Crystal & Space group & System & Method & Remark & Result & measured \\
\hline
Pd2CoFeAsP & I2_12_12_1, no. 24 & - & r2SCAN & - & B_0 176 GPa & - \\
triiron tetraoxide (Fe3O4) & Amm2, no. 38 & - & OFR2 & - & density of states within about 0.4 eV of the Fermi energy 0.400 states/eV per atom; largest atomic spin magnetic moment 3.682 μ_B & Fe3O4 (Fd-3m): ordered moment 3.7 μB (powder, for Fe, 298 K, B (octahedral) site, room temperature uncertain) \\
Ga4NPAs2 & I-42m, no. 121 & (100) facet, 13.3 Å thick layer & PBEsol & - & workfunction 4.7 eV & - \\
indium telluride In3Te4 & R-3m, no. 166 & substitutional Au on the In site (AuIn) (site 2 of 2), 1 of 12 replaced & r²SCAN+D3(BJ) & doubtful & density of states within about 0.4 eV of the Fermi energy 0.292 states/eV per atom & - \\
PdAg8 & I4/mmm & (100) surface, 8.6 Å film & LDA & doubtful: it includes the strain energy of another functional's geometry & surface energy 1.6 J m-2 & - \\
Ti2PtAl3 intermetallic & P6_3/mmc, no. 194 & (10-10) facet, 13.4 Å thick layer & HSE06 & - & density of states within about 0.2 eV of the Fermi energy 0.337 states/eV per atom; spin polarisation near the Fermi level -8.45 %; largest atomic spin magnetic moment 1.240 μ_B & - \\
tantalum molybdenum silicide TaMo2Si6 & C2/m, no. 12 & (001) facet, 9.0 Å thick layer & PBEsol & - & surface energy 2.7 J m-2 & - \\
SrPdAg4 & F-43m & La substituting for Sr, 1 in 4 & TPSS & doubtful: it includes the strain energy of another functional's geometry & substitution energy E_sub -0.7 eV & - \\
Re2W2SSe7 & P1, no. 1 & - & r²SCAN+rVV10 & - & density of states within about 0.4 eV of the Fermi energy 0.369 states/eV per atom & - \\
barium strontium iron oxide BaSrFeO4 & Cmcm, no. 63 & neutral Sr monovacancy (VSr), simulation box of 28 atoms & PBEsol+DMFT & - & largest paramagnetic-state d-shell local moment at long times 3.415 μ_B; largest instantaneous d-electron local moment 3.612 μ_B & - \\
Pd12AgSn3 intermetallic & P4/mmm, no. 123 & neutral B interstitial (B_i), simulation box of 32 atoms & optB88-vdW & doubtful & density of states within about 0.4 eV of the Fermi energy 0.522 states/eV per atom & - \\
PtAu3 & - & (11-20) film, about 7 Å thick ({110} on the underlying cubic axes), with Li for the outermost Au & HSE06 & doubtful & density of states within about 0.2 eV of the Fermi energy 0.291 states/eV per atom & - \\
GaBSi4P2 & I-4, no. 82 & - & HSE06 & - & Voigt–Reuss–Hill shear modulus 79.88 GPa; Young's modulus (Voigt–Reuss–Hill average) 191.1 GPa; mixing energy relative to BSi2P and GaSi2P in the I-42d structure 65.94 meV/atom; Poisson's ratio ν_H in the Hill approximation 0.196; Vickers hardness (empirical model) 12.06 GPa; polycrystalline P-wave velocity 8.343 km/s & - \\
RbKAuAs & Ama2 & - & vdW-DF3-opt1 & - & electron effective mass m* 0.33 mₑ & - \\
MgO2 & Pa-3 & - & sX-LDA & - & theoretical largest energy gap near the Fermi level 6.545 eV; theoretical HOMO-LUMO energy gap ΔE_HL 6.545 eV & MgO2 (Pa-3): optical gap 4.41 eV (nanostructure, UV-Vis absorption) \\
Sc2Pd2Pb intermetallic & P4/mbm, no. 127 & - & PBEsol & - & θ_D^el 258.1 K & - \\
BiSbP2 & Pm, no. 6 & - & vdW-DF2 & - & theoretical VBM–CBM gap 0.0 eV & - \\
MgAu3Zn4 intermetallic & C2/m, no. 12 & - & BEEF-vdW & - & density of states within about 0.2 eV of the Fermi energy 0.233 states/eV per atom & - \\
V6RhCo intermetallic & Pm-3, no. 200 & neutral Co monovacancy (v_Co), simulation box of 32 atoms & r2SCAN & - & density of states within about 0.4 eV of the Fermi energy 1.001 states/eV per atom & - \\
titanium niobium tungsten nitride TiNbWN3 & P3m1, no. 156 & neutral N monovacancy (VN) (next to 3 Nb and 3 W), 24-atom supercell, elemental reference states & r2SCAN & - & energy of formation 3.9 eV & - \\
indium gallium arsenide InGaAs2 & Amm2, no. 38 & - & PET-MAD-S 1.6 (machine-learned potential) & - & cell volume per atom 22 Å^3/atom & - \\
ZrCuGaGe & P4/nmm & Zn substituting for Cu, 1 in 8 & LDA & doubtful: it includes the strain energy of another functional's geometry & substitution energy E_sub -0.1 eV & - \\
Sr4Pd5Zn3 & P-6m2 & Mg substituting for Zn (site 2 of 2), 1 in 9 & r2SCAN & - & substitution energy E_sub 0.4 eV & - \\
scheelite zirconium orthogermanate & - & substitutional Sc on the Ge site (ScGe), 1 of 8 replaced & r2SCAN & - & net spin magnetic moment per cell 1 μ_B; largest atomic spin magnetic moment 0.103 μ_B & - \\